First-principles data

compound	symmetry	system	measured	theory	remark	result
TaNbAsP	Pmm2	-	-	r2SCAN+rVV10	-	density of states within about 0.4 eV of the Fermi level 0.189 states/eV per atom
rhombohedral Co$_4$SiGe$_3$	R3, #146	-	-	vdW-DF-cx	-	volume 11.8 Å³/atom
orthorhombic Nb$_2$S$_3$Te	Pmn2$_1$, #31	-	-	vdW-DF-cx	-	density of states within about 0.4 eV of the Fermi level 0.666 states/eV per atom
calcite-type CrBO$_3$	-	P replacing O (P$_{\mathrm{O}}$), 1/24 substitution	-	GGA-PBEsol	-	net spin moment of the cell 23 μB; largest spin moment on one atom 2.387 μB
monoclinic Al$_2$GaInO$_6$	Cm, #8	-	-	DFT-LDA	-	energy of formation -2.71 eV/atom
LiGaTe2	-	(11-20) film, about 11 Å thick (on the ordered crystal's own axes), with S for the outermost Te	-	GGA-PBE	-	mean distance to the nearest neighbour 2.481 Å; height between the outermost atoms 9.053 Å; distance from a replaced site to the nearest atom of the rest of the film 2.182 Å
monoclinic Mo$_4$SSe$_7$	Pm, #6	Sb replacing Se (Sb$_{\mathrm{Se}}$) (site 5 of 7), 1/14 substitution	-	r2SCAN+rVV10	doubtful: it includes the strain energy of another functional's geometry	substitution energy 2.09 eV
B2 CoAl	Pm-3m	(110) surface, 8.1 Å film	-	DFT-LDA	-	density of states within about 0.2 eV of the Fermi level 0.758 states/eV per atom
orthorhombic PdRb$_2$Te$_2$	Immm, #71	-	-	DFT-LDA	-	calculated smallest direct gap 1.218 eV
orthorhombic MoNb (100)	Cmmm, #65	t$_{film}$ = 4.8 Å	-	GGA-PBEsol	-	density of states within about 0.2 eV of the Fermi level 1.405 states/eV per atom
PbSnS2	Amm2	(010) surface, 8.1 Å film	-	rVV10	-	ionization energy 5.38 eV
TiZr2N3	P-3m1	neutral Zr vacancy, 24-atom cell	-	GGA-PBE	-	mean outward shift of the defect site's first shell of neighbours 0.075 Å; largest shift of a host atom 0.126 Å
tetragonal Ni$_2$LuB$_2$C	I4/mmm, #139	Cu replacing Ni (Cu$_{\mathrm{Ni}}$), 10% Cu doping	-	GGA-PBE	doubtful: the average over energy may be far from the value at the Fermi level itself, and can even change the other way	density of states within about 0.4 eV of the Fermi level 0.420 states/eV per atom
t-BaSnF4	-	2D form, 1L	-	PBE+D3(BJ)	-	calculated smallest direct gap 4.466 eV
jacutingaite (HgPt$_2$Se$_3$)	-	In replacing Pt (In$_{\mathrm{Pt}}$) (4-fold site), 1/12 substitution	-	r²SCAN	-	density of states within about 0.4 eV of the Fermi level 0.182 states/eV per atom
cubic Li$_{15}$Si$_4$	I$\bar{4}$3d, #220	-	formation enthalpy = -436 kJ/mol (by scanning calorimetry of its transformation)	WC	doubtful: it includes the strain energy of another functional's geometry	energy of formation -0.25 eV/atom
rhombohedral PtIr	R$\bar{3}$m, #166	-	-	DFT-LDA	-	lattice constant a 2.741 Å; lattice constant c 13.28 Å
hexagonal VTa$_2$N$_3$	P$\bar{6}$2m, #189	-	-	r²SCAN	-	density of states within about 0.2 eV of the Fermi level 0.173 states/eV per atom
cubic Mg$_8$SiGe$_3$	Pm$\bar{3}$m, #221	neutral missing Mg atom (v$_{\mathrm{Mg}}$), calculated in a cell of 24 atoms	-	r²SCAN	-	mean outward shift of the defect site's first shell of neighbours 0.044 Å; largest shift of a host atom 0.137 Å
orthorhombic NiCoMo$_2$ (110)	Pmmm, #47	t$_{film}$ = 4.3 Å	-	GGA-PBE	-	work function 4.81 eV
trigonal AlIn$_5$N$_6$	P3m1, #156	neutral missing In atom (v$_{\mathrm{In}}$) (site 2 of 5), calculated in a cell of 36 atoms	-	r²SCAN	-	net spin moment of the cell 2.999 μB
cubic MgNi (110)	Pm$\bar{3}$m, #221	t$_{film}$ = 10.6 Å	-	GGA-PBEsol	-	calculated band gap 0.00 eV
hexagonal TiO$_2$ (11$\bar{2}$0)	P6$_2$22, #180	t$_{film}$ = 9.5 Å	TiO2 (phase not stated): electron affinity = 4.1 eV	HSE	-	electron affinity 3.74 eV
HfNbN2	P4/mmm	-	-	GGA-PBEsol	-	highest zone-centre vibration of the computed cell 527.2 cm⁻¹